First-principles data

Calculations on La4SbO4I (C2/m) with r2SCAN meta-GGA yield an atomic volume of 22.8 Å^3/atom.
Calculations on Ga2Pt (P4/n) with r2SCAN meta-GGA yield an atomic volume of 17.1 Å^3/atom. As measured, Ga2Pt (Fm-3m) has a volume of 17.21 Å³/atom (diffraction).
With r2SCAN+rVV10, we obtain for GeSe5V2 (P-1) an atomic volume of 22.4 Å^3/atom.
With r2SCAN+rVV10, we obtain for O5Pb2Zr (P21/c) an atomic volume of 14.8 Å^3/atom.